AgHF2 [P6_3/mmc, hexagonal], (0001) in-plane biaxial strain of +2.4% | DFT-r2SCAN (remark: doubtful) | directionally averaged hole effective mass (harmonic mean): 4.896 mₑ
Ta2Sr2O7 [C2/m, monoclinic], keeping the Sr2Bi2O7 lattice | DFT-HSE06 | theoretical lowest direct bandgap: 5.766 eV [observed: unstrained Ta2Sr2O7 (Cmcm): band gap = 4.6 eV]
AlBN2 [P-6m2, hexagonal] | r²SCAN+rVV10 | cell volume per atom: 12.3 A^3/atom
Ga2BeSiN4 [I-42m, tetragonal] | PET-OMat-S (machine-learned potential) | cell volume per atom: 10.1 A^3/atom
WSr3O6 [C2/m, monoclinic] | evGW@r²SCAN | onset of the high-absorption region (α ≥ 10/μm): 6.060 eV | R at 589 nm: 10.08 % | RI at 589 nm: 1.931 | imaginary refractive index (589 nm): 0.000 | RI at 193 nm: 2.827 | imaginary refractive index (193 nm): 0.596
Co4FeRu [Pmmm, orthorhombic], keeping the RuFeIr4 lattice | DFT-r2SCAN | electronic DOS in a window of about ±0.2 eV centered on the Fermi energy: 0.934 states/eV per atom | spin polarization near EF: -45.89 % | max. atomic spin moment ms: 3.109 μB
Li4CuBr5 [R3m] | DFT-HSE06 | theoretical energy gap: 3.37 eV
Au2Ag9Mn [P4/mmm, tetragonal] | PBEsol+SOC | electronic DOS in a window of about ±0.4 eV centered on the Fermi energy: 0.362 states/eV per atom | max. atomic spin moment ms: 3.973 μB | largest single-atom μ_orb (magnitude): 0.005 μB
Sn2Cu2Ca [I4/mmm, tetragonal] | PET-OMat-S (machine-learned potential) | formation energy from the elements: -0.27 eV atom⁻¹
Ir2CrMn [P2/m, monoclinic] | DFT-r2SCAN | electronic DOS in a window of about ±0.2 eV centered on the Fermi energy: 0.760 states/eV per atom
Mo3Se4Te2 [P-6m2, hexagonal] | HSE06+D3(BJ) (remark: doubtful: it includes the strain energy of another functional's geometry) | formation energy from the elements: -0.56 eV atom⁻¹
CoIr5 [Cmmm, orthorhombic] | PBEsol+DMFT | maximum dynamically screened moment of a d shell in the paramagnetic state: 0.373 μB | maximum equal-time d-shell moment: 1.554 μB | quasiparticle mass renormalisation: 1.174
TaGaBa2O6 [Fm-3m, cubic] | DFT-r2SCAN (remark: doubtful) | effective mass of electrons: 1.24 mₑ
Fe12Pt3Co [P4/mmm, tetragonal] | EAM (force field) (remark: doubtful: it relaxed to a cell whose proportions differ from the given one's by over 8%) | shear modulus (VRH average): 88.96 GPa | E_Hill: 235.8 GPa | C11: 381.3 GPa | C12: 114.0 GPa | C13: 190.1 GPa | C33: 277.2 GPa
AgCuNi12Zn2 [Cmmm, orthorhombic] | SevenNet-0 (machine-learned potential) | formation energy from the elements: 0.01 eV atom⁻¹
BiCu2Ca2Sb [P-4m2, tetragonal] | DFT-HSE06 (remark: doubtful) | theoretical energy gap: 0.23 eV